B1WC gives MoO₃-II (No. 11) a calculated lowest direct band-gap energy E_dir of 4.103 eV and a median optical transition energy of 7.081 eV. Experimentally, MoO3 (orthorhombic alpha-MoO3, Pnma) has a smallest direct gap of 3.2 eV (nanostructure, diffuse reflectance spectroscopy).

DFT-r2SCAN predicts that Ga2F3 (C2/m) has a median optical transition energy of 5.596 eV.